crystal & symmetry & case & method & volume [Å³ per atom] & observed \\
\hline
Cu$_2$ZrP$_2$ & P$\bar{3}$m1 & - & PBEsol & 15.0 & - \\
CoGa$_2$Se$_4$ & I$\bar{4}$2m & - & PET-OMat-S+D3(BJ) (machine-learned potential) & 23.3 & - \\
BaPdIn & P-6m2 & - & r2SCAN & 30.4 & - \\
herzenbergite (SnS) & - & biaxial ε$_∥$ = +1.5%, (001) plane & PBEsol & 23.7 & unstrained SnS (Pnma): volume 24.31 Å³/atom (diffraction) \\
Zr2SnS2Se4 & P3m1 & -1.2% uniaxial strain along [11-20] & LDA & 22.9 & - \\
CaPdAgGa & R3m & - & r2SCAN & 20.9 & - \\
ordered InAs$_{0.4}$Sb$_{0.6}$ & R3m & biaxial ε$_∥$ = -0.75%, (11$\bar{2}$0) plane & PBEsol & 31.7 & - \\
Ca2YSe3 & C2/m & - & r2SCAN & 25.1 & - \\